Calculated properties

A neutral missing Al atom in rhombohedral BAlSb2 (space group R3m, No. 160) (28-atom cell, from the pure elements) was studied in r²SCAN, where its formation energy E_f equals 1.07 eV.
Within GGA-PBE, Sn replacing In in cubic In4Sb3As (space group P-43m, No. 215) (1 in 16) (remark: doubtful) is found to have a substitution energy of 0.35 eV.
Within PBE0@PBE, the (11-20) surface of Al2O3 (space group R-3) (7.2 Å film) is found to have a CBM depth below vacuum of 2.88 eV. In experiments on Al2O3 (phase not stated), the electron affinity is 1.92 eV.
A (100) slab of orthorhombic BiTaTe4 (space group Pmn2_1, No. 31) (3.9 Å film) was studied in GGA-PBE, where its calculated Eg^dir equals 1.931 eV.
rhombohedral lithium osmate (space group R-3c, No. 167) was studied in GGA-PBE, where its N(E) within ~0.4 eV of EF equals 0.573 states/eV per atom.
rhombohedral BeZn (space group R-3m, No. 166) was studied in WC, where its N(E) within ~0.4 eV of EF equals 0.187 states/eV per atom.
Within GGA-PBE, a 2D sheet of trigonal platinum disulfide (space group P-3m1, No. 164) (3 layers) is found to have a CBM depth below vacuum of 4.83 eV.
A 2D sheet of monoclinic LiBiCl4 (space group C2/m, No. 12) (2 layers) was studied in LDA, where its E_vac − E_VBM equals 7.53 eV.
A (10-10) slab of hexagonal zinc telluride (space group P6_3mc, No. 186) (3.7 Å film) was studied in HSE06@PBE, where its calculated bandgap energy equals 3.06 eV. Experiment gives ZnTe (P63mc) a band gap of 2.3 eV (nanostructure, micro-photoluminescence of single nanowires at room temperature).
Sn replacing Al (next to 1 As and 3 Sb) in trigonal Al6As2PSb3 (space group P31m, No. 157) (1 in 18) was studied in GGA-PBEsol, where its calculated largest Eg near the Fermi energy equals 0.229 eV and its calculated energy gap between occupied and unoccupied states equals 0.000 eV.
tetragonal TiIrO4 (space group I-4m2, No. 119) was studied in GGA-PBE, where its lattice parameter a equals 3.864 angstrom and its c-axis lattice parameter equals 9.876 angstrom.
Within r²SCAN, the (11-20) surface of B2NP (space group R3m) (7.2 Å film) is found to have an E_vac − E_VBM of 5.20 eV.
A 2D sheet of 4H-tin diselenide (1 layer) was studied in PBE+D3(BJ), where its E_vac − E_VBM equals 5.96 eV.
orthorhombic LaIrNiAs2 (space group Cmme, No. 67) was studied in GGA-PBE, where its lattice parameter a equals 6.156 angstrom, its b lattice parameter equals 6.162 angstrom and its c-axis lattice parameter equals 9.728 angstrom.
orthorhombic Sn3SiO8 (space group Cmmm, No. 65) was studied in GGA-PBEsol, where its lattice parameter a equals 6.533 angstrom, its b lattice parameter equals 6.546 angstrom and its c-axis lattice parameter equals 6.184 angstrom.
A (110) slab of zincblende SiGe (space group F-43m, No. 216) (15.9 Å film, hydrogen-capped) was studied in LDA, where its CBM depth below vacuum equals 3.53 eV.
Within SevenNet-l3i5 (machine-learned potential), NaLiAl2O4 (space group C2/m) is found to have a VRH shear modulus G of 86.87 GPa, a VRH-averaged elastic modulus E of 215.0 GPa, a VRH Poisson's ratio of 0.237, a polycrystalline longitudinal sound velocity of 8.652 km/s, a S-wave velocity of the polycrystalline material of 5.078 km/s and an elastic-constant Debye temperature TD of 802.4 K.
A (100) slab of orthorhombic PtPdGeSi (space group Pmn2_1, No. 31) (5.4 Å film) was studied in LDA, where its WF equals 4.92 eV.
A (001) slab of B20 cobalt monosilicide (8.9 Å film) was studied in LDA (remark: doubtful: it includes the strain energy of another functional's geometry), where its surface energy γ equals 2.37 J m-2.
Within GGA-PBE, the (11-20) surface of HgSiN2 (space group P3m1) (7.8 Å film) (remark: doubtful: the cells may differ in a second way, such as a distortion that only some of them made, so their differences needn't come from the stated change) is found to have a surface energy γ of -0.72 J m-2.
A 2D sheet of BiSbSTe2 was studied in HSE06@PBE, where its calculated bandgap energy equals 1.30 eV.
A (111) slab of cubic CoAl3 (space group Pm-3m, No. 221) (6.5 Å film) was studied in GGA-PBE, where its N(E) within ~0.2 eV of EF equals 0.651 states/eV per atom.
Within GGA-PBE, rutile MoO2 (space group P42/mnm) is found to have a heat of formation of -1.75 eV per atom. As measured, it has a formation enthalpy of -130 kcal/mol, or -1.879 eV/atom (tetragonal, TiO2 type, 298 K).
Within GGA-PBEsol, a (11-20) slab of ferroelectric lithium tantalate (7.7 Å film) (remark: doubtful) is found to have a shortest interatomic distance of 1.780 angstrom.
A neutral missing Mn atom in tetragonal KCoMnAs2 (space group I-4m2, No. 119) (25-atom cell) was studied in GGA-PBEsol (remark: doubtful), where its N(E) within ~0.4 eV of EF equals 0.579 states/eV per atom, its spin polarization around the Fermi energy equals -33.22 %, its net spin magnetisation per cell equals 5.892 Bohr magnetons and its largest atomic spin magnetic moment equals 1.854 Bohr magnetons.
Within GGA-PBE, a neutral missing Ge atom (site 1 of 2) in rhombohedral CdZnGe2O6 (space group R3, No. 146) (40-atom cell, from the pure elements) is found to have a formation energy E_f of 9.59 eV.
A (001) slab of trirutile iron tellurate (13.4 Å film) was studied in PBE+U (remark: not the ground state), where its calculated bandgap energy equals 0.00 eV.
A (010) slab of monoclinic SnGe2N4 (space group P2_1/m, No. 11) (8.1 Å film) was studied in PBE0@PBE, where its calculated bandgap energy equals 1.82 eV.
Within PW91, a (110) slab of CrB-type ZrNi (9.4 Å film) is found to have a surface energy γ of 2.15 J m-2.
PbSi2Ge3 (space group Cm) was studied in r²SCAN, where its N(E) within ~0.4 eV of EF equals 0.082 states/eV per atom.
Within r²SCAN, a (11-20) slab of wurtzite gallium antimonide (space group P6_3mc, No. 186) (6.4 Å film) is found to have a calculated bandgap energy of 0.74 eV. In the lab, GaSb (P63mc) shows a band gap of 0.84 eV (nanostructure, monochromated valence EELS onset).
Co substituting for Si (next to 1 C) in Si4CGe3 (space group R3m) (1 in 16) was studied in AM05 (remark: doubtful: it includes the strain energy of another functional's geometry), where its substitution energy equals 1.05 eV.